Experiment gives LiZnAs (F-43m) a band gap of 1.51 eV (300 K, optical absorption edge). At the r2SCAN meta-GGA level, LiZnAs (space group P4/nmm, no. 129) shows a theoretical direct gap E$_g$^dir of 1.25 eV.

According to r2SCAN meta-GGA, Tl$_5$Si$_2$ (space group P-3m1, no. 164) (no spin) has a theoretical energy band gap of 0.0 eV.